Crystal; Symmetry; System; observed; Theory; Remark; Result
Ge5STe4; Cm; +2.4% biaxial strain in the (001) plane; -; r2SCAN; -; "hole mass (harmonic mean over directions) 0.264 m_e; energy relative to the unstrained cell 4.577 meV/atom; mean in-plane stress, positive in tension 1.188 GPa"
Cs2SnGeI6; P4/m; -2% uniaxial strain along [100]; Cs2SnGeI6 (alloy, R3m): band gap 1.5 eV (film, optical absorption); HSE06@PBE; -; calculated band gap 0.63 eV
Fe2CoPd3Ni2; Pmmm; -; -; MACE-MPA-0 (machine-learned potential); without LO-TO splitting; highest zone-center phonon 231 cm-1
Ga5AlP5As; Cm; -1% biaxial strain in the (001) plane; -; HSE06@PBE; -; calculated smallest direct gap 1.574 eV
TaWS2Se2; P3m1; -; -; PBE+D3(BJ); -; "density 8.432 g/cm³; mean distance to the nearest neighbour 2.480 Å; lattice constant a 3.288 Å; lattice constant c 12.34 Å; mean distance from the Ta site to its 6 nearest neighbours 2.516 Å"
Ga3PAs2; Pmm2; +2% biaxial strain in the (100) plane; -; LDA; -; calculated band gap 0.35 eV
CsRbLi4Cl6; C2/m; +1% biaxial strain in the (001) plane, other dimensions held; -; PBE; -; "mean distance to the nearest neighbour 2.598 Å; shortest distance from Rb to its first shell of neighbours 3.451 Å; longest distance from Rb to its first shell of neighbours 4.473 Å"
CdBi2; I4122; -; -; PET-MAD-S 1.6 (machine-learned potential); -; volume 35.2 Å³/atom
TiCoCuPt; P4mm; -; -; PBEsol; -; "density 11.69 g/cm³; mean distance to the nearest neighbour 2.499 Å; lattice constant a 3.097 Å; lattice constant c 5.412 Å; mean distance from the Pt site to its 13 nearest neighbours 2.745 Å"
Sr2HfFeO6; Fm-3m; +0.8% biaxial strain in the (001) plane; -; r2SCAN; doubtful; "density of states within about 0.2 eV of the Fermi level 0.431 states/eV per atom; spin polarisation near the Fermi level -36.64 %; largest spin moment on one atom 2.421 μB; energy relative to the unstrained cell 9.159 meV/atom"
VTiCN; P4/mmm; +2% uniaxial strain along [001], other dimensions held; -; PBEsol; doubtful; energy relative to the unstrained cell 6.767 meV/atom
rock-salt cesium chloride; Fm-3m; -; CsCl (Pm-3m): band gap 8.2 eV; PBE; -; calculated smallest direct gap 5.084 eV